Computed values

AuBCa in P-6m2 was studied in PET-OMat-S (machine-learned potential) (remark: without LO-TO splitting), where its highest phonon wavenumber at q = 0 (without LO–TO splitting) equals 366 cm⁻¹.
Within DFT-PBEsol, Ru4Zn3NiP4 in P-43m (remark: without LO-TO splitting) is found to have a highest phonon wavenumber at q = 0 (without LO–TO splitting) of 398 cm⁻¹.
Within DFT-PBEsol, SrVZnF6 in P312 (remark: without LO-TO splitting) is found to have a highest phonon wavenumber at q = 0 (without LO–TO splitting) of 433 cm⁻¹.
CrB-type VB in Cmcm (-1.2% biaxial strain in the (100) plane) was studied in DFT-HSE06 (remark: without LO-TO splitting), where its highest phonon wavenumber at q = 0 (without LO–TO splitting) equals 824 cm⁻¹.
Within DFT-PBEsol, Cd2PbSTe2 in P3m1 (remark: without LO-TO splitting) is found to have a highest phonon wavenumber at q = 0 (without LO–TO splitting) of 236 cm⁻¹.
Within DFT-r2SCAN, Bi4Se3O4 in Amm2 (-1.2% biaxial strain in the (010) plane) (remark: without LO-TO splitting) is found to have a highest phonon wavenumber at q = 0 (without LO–TO splitting) of 421 cm⁻¹.
Ga2InTe2 in R3m was studied in DFT-r2SCAN (remark: without LO-TO splitting), where its highest phonon wavenumber at q = 0 (without LO–TO splitting) equals 148 cm⁻¹.
CuPt-type AlInP2 was studied in DFT-r2SCAN (remark: without LO-TO splitting), where its highest phonon wavenumber at q = 0 (without LO–TO splitting) equals 424 cm⁻¹.
Within MACE-MPA-0 (machine-learned potential), CHf2P in P6_3/mmc (remark: without LO-TO splitting) is found to have a highest phonon wavenumber at q = 0 (without LO–TO splitting) of 437 cm⁻¹.
Within r2SCAN+D3(BJ), Lu2MgO6Sn in R-3 (at the lattice parameters of MgLa2SnO6) (remark: without LO-TO splitting) is found to have a highest phonon wavenumber at q = 0 (without LO–TO splitting) of 638 cm⁻¹.
Within PET-MAD-S 1.6 (machine-learned potential), Mg2SiSn in I4/mmm (remark: without LO-TO splitting) is found to have a highest phonon wavenumber at q = 0 (without LO–TO splitting) of 249 cm⁻¹.
La2TiTe in R-3m (on the lattice of La2IrTe) was studied in PET-OMat-S (machine-learned potential) (remark: without LO-TO splitting), where its highest phonon wavenumber at q = 0 (without LO–TO splitting) equals 177 cm⁻¹.
Within DFT-PBEsol, BaN2Se4SrTa2 in I4mm (remark: without LO-TO splitting) is found to have a highest phonon wavenumber at q = 0 (without LO–TO splitting) of 952 cm⁻¹.
NbO4Sc in C2/m was studied in DFT-PBEsol (remark: without LO-TO splitting), where its highest phonon wavenumber at q = 0 (without LO–TO splitting) equals 850 cm⁻¹.
CrMn3Mo2 in R-3m (ε_biax = +1% in the (0001) plane, all other strains zero) was studied in DFT-PBEsol (remark: without LO-TO splitting), where its highest phonon wavenumber at q = 0 (without LO–TO splitting) equals 345 cm⁻¹.
Within PET-MAD-S 1.6 (machine-learned potential), BS3Sc4 in Cmmm (remark: without LO-TO splitting) is found to have a highest phonon wavenumber at q = 0 (without LO–TO splitting) of 495 cm⁻¹.
Co3Mn4Ni in Im-3m was studied in DFT-r2SCAN (remark: without LO-TO splitting), where its highest phonon wavenumber at q = 0 (without LO–TO splitting) equals 315 cm⁻¹.
Within SevenNet-0 (machine-learned potential), C4HfNb3 in Pm-3m (remark: without LO-TO splitting) is found to have a highest phonon wavenumber at q = 0 (without LO–TO splitting) of 539 cm⁻¹.
Within PET-OMAD-S (machine-learned potential), AgHf in P4/nmm (remark: without LO-TO splitting) is found to have a highest phonon wavenumber at q = 0 (without LO–TO splitting) of 165 cm⁻¹.
Within DFT-PBEsol, ZrNbF6 in Fm-3m (on the lattice of TiNbF6) (remark: without LO-TO splitting) is found to have a highest phonon wavenumber at q = 0 (without LO–TO splitting) of 647 cm⁻¹.
Al5PtTi in P4/mmm was studied in PET-OMAD-S (machine-learned potential) (remark: without LO-TO splitting), where its highest phonon wavenumber at q = 0 (without LO–TO splitting) equals 346 cm⁻¹.
Within DFT (LDA), AsBSi2 in I-42d (pressure: 1.5 GPa) (remark: without LO-TO splitting) is found to have a highest phonon wavenumber at q = 0 (without LO–TO splitting) of 766 cm⁻¹.
Within PET-MAD-S 1.6 (machine-learned potential), L12 Ir3Nb (uniaxial strain ∥ [110]: +3%, transverse dimensions constant) (remark: without LO-TO splitting) is found to have a highest phonon wavenumber at q = 0 (without LO–TO splitting) of 165 cm⁻¹.
Within rVV10, GeSb4Se7 in P-3m1 ([1-100], [0001] shear strain component = +1.5%) (remark: without LO-TO splitting) is found to have a highest phonon wavenumber at q = 0 (without LO–TO splitting) of 194 cm⁻¹.
Within HISS, Rh5Ti in Cmmm (pressure: 15 GPa) (remark: without LO-TO splitting) is found to have a highest phonon wavenumber at q = 0 (without LO–TO splitting) of 305 cm⁻¹.
Within DFT-HSE06, FeMo3V4 in Fmmm (remark: without LO-TO splitting) is found to have a highest phonon wavenumber at q = 0 (without LO–TO splitting) of 327 cm⁻¹.
Al5AsSb4 in R3m (-2.4% isotropic strain within the (0001) plane) was studied in DFT-PBEsol (remark: without LO-TO splitting), where its highest phonon wavenumber at q = 0 (without LO–TO splitting) equals 362 cm⁻¹.
Within DFT-PBEsol, BeCdSeTe in Pmm2 (remark: without LO-TO splitting) is found to have a highest phonon wavenumber at q = 0 (without LO–TO splitting) of 463 cm⁻¹.
Au2Cu3 in I4/mmm (pressure: 12 GPa) was studied in DFT-r2SCAN (remark: without LO-TO splitting), where its highest phonon wavenumber at q = 0 (without LO–TO splitting) equals 236 cm⁻¹.
Within DFT-PBEsol, Rb2AuCuSe2 in C2/m (-1% uniaxial strain along [001]) (remark: without LO-TO splitting) is found to have a highest phonon wavenumber at q = 0 (without LO–TO splitting) of 317 cm⁻¹.
ferroelectric LiNbO3 (+0.5% isotropic strain within the (11-20) plane) was studied in DFT-HSE06 (remark: without LO-TO splitting), where its highest phonon wavenumber at q = 0 (without LO–TO splitting) equals 912 cm⁻¹. In the lab, unstrained LiNbO3 (R-3) shows a highest zone-centre phonon of 738 cm⁻¹ (powder, Raman scattering).
rhombohedral Al4C3 in R-3m was studied in DFT-HSE06 (remark: without LO-TO splitting), where its highest phonon wavenumber at q = 0 (without LO–TO splitting) equals 890 cm⁻¹. As measured, it has a highest zone-centre phonon of 864.4 cm⁻¹ (powder, Raman).